| Crystal | Space group | Case | expt. | Functional | Remark | Highest optical phonon frequency at Γ [cm⁻¹] |
|---|---|---|---|---|---|---|
| Na$_{4}$SrAs$_{2}$ | R$\bar{3}$m | - | - | MACE-MPA-0 (machine-learned potential) | without LO-TO splitting | 227 |
| TaV$_{2}$MoP$_{4}$ | Pmm2 | - | - | PET-OMat-S (machine-learned potential) | without LO-TO splitting | 412 |
| HfZrIn | P4/nmm | under biaxial strain of -3.6% in the (110) plane, other dimensions fixed | - | PET-OMat-S (machine-learned potential) | without LO-TO splitting | 213 |
| BaSbO3 | R-3 | -2.25% biaxial strain in the (11-20) plane, other dimensions held | unstrained BaSbO3 (breathing-distorted cubic perovskite, Fm-3m): highest zone-centre phonon 672 cm⁻¹ (powder, Raman scattering) | SevenNet-0 (machine-learned potential) | without LO-TO splitting | 479 |
| MgCdHg2S4 | P3m1 | - | - | DFT (PBEsol) | without LO-TO splitting | 346 |
| Ruddlesden-Popper Sr$_{3}$Fe$_{2}$O$_{6}$ | I4/mmm | +4.5% [001]/[110] shear strain | - | DFT (PBEsol) | not the ground state; without LO-TO splitting | 562 |
| PtCuAl$_{6}$ | P4/mmm | - | - | DFT (PBEsol) | without LO-TO splitting | 349 |
| cubic perovskite SrFeO$_{3}$ | - | under biaxial strain of +3% in the (110) plane, other dimensions fixed | unstrained SrFeO3 (cubic perovskite, Pm-3m): highest zone-centre phonon 559 cm⁻¹ (300 K, far-infrared ellipsometry) | hybrid DFT (HSE06) | without LO-TO splitting | 492 |